Simulation summary

When NiFe (P4/mmm) is measured, the volume is 11.49 Å³/atom (diffraction). At the DFT (PBEsol) level, NiFe in C2/m shows a volume of 10.8 Å³ per atom.
At the rev-vdW-DF2 level, LiAsO2 in P4mm shows a mean electron effective mass of 0.49 electron masses.